Calculated properties

Ca2PI [#166] was studied in PBE, where its magnetic moment equals 0.0 μB/atom.
ordered In0.5Al0.5P [#8] was studied in DD-r²SCANH with spin-orbit coupling, where its lowest direct band-to-band transition energy minus band gap in DD-r2SCANH equals 0.10 eV.
Within HSE06, lead vanadium fluoride (Pb2VF6) [#225] is found to have a theoretical VBM–CBM gap of 0.1 eV.
intermetallic Sc2Ru [#139] was studied in PBE, where its E_f equals -0.5 eV/atom.
Within r2SCAN, YbIn2S4 [Cccm] is found to have an elastic shear modulus of 20 GPa and a Young's modulus (Y) of 52 GPa.
Within PBE, BaMoO2F [#123] is found to have a volumetric mass density of 6.51 g/cm³, an energy relative to competing phases of 472 meV/atom, a cohesive energy of 5.37 eV/atom and a N(EF) of 0.13 per eV per atom.
Li6UO6 [R-3m] was studied in r2SCAN, where its volumetric mass density equals 4.20 g/cm³, its energy relative to competing phases equals -25 meV/atom and its cohesive energy equals 5.03 eV/atom.
Within r2SCAN, scandium nickel silicide (ScNiSi) [#194] is found to have an E_f of -0.8 eV/atom.
sodium mercury tin telluride (Na2HgSnTe4) [#121] was studied in HSE06, where its theoretical VBM–CBM gap equals 0.8 eV.
Sr2ScO3I [#129] was studied in r²SCAN+rVV10, where its elastic shear modulus equals 32 GPa and its Young's modulus (Y) equals 79 GPa.
Within r2SCAN, LiSiBO4 [C2221] is found to have a mean atomic volume of 9 Å³/atom. When LiSiBO4 (I-4) is measured, the volume is 9.29 Å³/atom (diffraction).
sodium zinc phosphide (NaZnP) [#129] was studied in r2SCAN, where its volumetric mass density equals 3.57 g/cm³ and its energy relative to competing phases equals 21 meV/atom.
Within r2SCAN, strontium iron oxide (SrFe2O4) [#36] is found to have an E_f of -2.2 eV/atom.
Within HSE06, LiBC [#194] is found to have a theoretical VBM–CBM gap of 1.6 eV.
Ni2CrO5 [I41/amd] was studied in r²SCAN+U, where its volumetric mass density equals 4.47 g/cm³.
Within r2SCAN, cerium cobalt nickel silicide (CeCo2Ni2Si) [#38] is found to have a volumetric mass density of 8.01 g/cm³, an energy relative to competing phases of 113 meV/atom, a cohesive energy of 4.89 eV/atom and a N(EF) of 0.91 per eV per atom.
Within r2SCAN, sodium iron oxide (Na3FeO2) [#44] is found to have a magnetic moment of 0.0 μB/atom.
intermetallic SrZn2Sn2 [#11] was studied in r2SCAN, where its volumetric mass density equals 6.23 g/cm³, its energy relative to competing phases equals -9 meV/atom, its cohesive energy equals 2.65 eV/atom and its N(EF) equals 0.18 per eV per atom.
Within r²SCAN+rVV10, vanadium rhenium chloride (VReCl6) [#157] is found to have an E_f of -1.3 eV/atom.
Cs3SbS4 [#36] was studied in HSE06, where its theoretical VBM–CBM gap equals 3.5 eV.
cesium selenide (Cs2Se) [#64] was studied in rev-vdW-DF2, where its E_f equals -1.1 eV/atom.
CoTeO3 [#62] was studied in r²SCAN+U, where its theoretical Eg^dir equals 2.84 eV.
Within r2SCAN, strontium silicide (SrSi) [#71] is found to have a mean atomic volume of 28 Å³/atom. In experiments on SrSi (Cmcm), the volume is 27.64 Å³/atom (diffraction).
Within r2SCAN, Nb7Cu6 [R-3m] is found to have a mean atomic volume of 15 Å³/atom.
intermetallic Pt3Sn2Bi2 [#194] was studied in r2SCAN, where its volumetric mass density equals 12.02 g/cm³, its energy relative to competing phases equals 58 meV/atom, its cohesive energy equals 4.43 eV/atom and its N(EF) equals 0.42 per eV per atom.
ZnWTeO6 [#18] was studied in r2SCAN, where its mean atomic volume equals 13 Å³/atom.
NaOH [#198] was studied in r²SCAN+rVV10, where its magnetic moment equals 0.0 μB/atom.
chromium titanium oxide (CrTiO4) [#65] was studied in r²SCAN+rVV10, where its E_f equals -2.8 eV/atom.
barium chromium nickel arsenide (Ba2Cr3NiAs4) [#2] was studied in r2SCAN, where its volumetric mass density equals 5.83 g/cm³, its cohesive energy equals 3.79 eV/atom and its N(EF) equals 0.53 per eV per atom.
RbSbBrF3 [#2] was studied in r2SCAN, where its E_f equals -2.4 eV/atom.
Within r2SCAN, NaRh3B2 [P6/mmm] is found to have a theoretical VBM–CBM gap of 0.0 eV.
Within r²SCAN0, cesium lutetium chloride (Cs3LuCl6) [#225] is found to have an E_f of -2.5 eV/atom.